First-principles data

[PBE] matlockite-type SrClF in P4/nmm: volume = 20.4 Å³ per atom [measured: volume 19.74 Å³/atom (diffraction)]
[r²SCAN+rVV10] Pr2TlSb4 in P-4m2 (remark: 4f moments left out): net moment = 0.00 μB per atom
[r²SCAN+rVV10] Ba3ThSe7 in Imm2: density = 5.73 g/cm³, energy above competing phases = -8 meV/atom, cohesive energy = 4.82 eV/atom
[r2SCAN] CoO(OH) in Pmn21: density = 5.60 g/cm³, cohesive energy = 4.42 eV/atom [measured: CoO(OH) (NaHF2 type, R-3m): density 4.92 g/cm³ (X-ray density, X-ray powder diffraction)]
[r2SCAN] Mg2ScOsO6 in R3: volume = 10.8 Å³ per atom
[r2SCAN] LaTi2Ga4 in I4/mmm: volume = 18.8 Å³ per atom
[r2SCAN] Co2Pt in Cmcm: volume = 12.5 Å³ per atom
[r2SCAN] TaMn in Pm-3m: density = 13.87 g/cm³, energy above competing phases = -63 meV/atom, cohesive energy = 5.72 eV/atom, states at Fermi level = 0.22 per eV per atom
[r2SCAN] Sr4N2BrF in R-3m: volume = 21.6 Å³ per atom
[PBE] LiLaGe2 in Pnma: volume = 21.8 Å³ per atom [measured: volume 21.35 Å³/atom (200 K, diffraction)]
[r²SCAN+rVV10] Hf3AlN in Cmcm: net moment = 0.00 μB per atom
[PBE] CoCl2 in R-3m: energy of formation = -0.61 eV per atom [measured: formation enthalpy -313 kJ/mol (298 K, assessed thermochemical data)]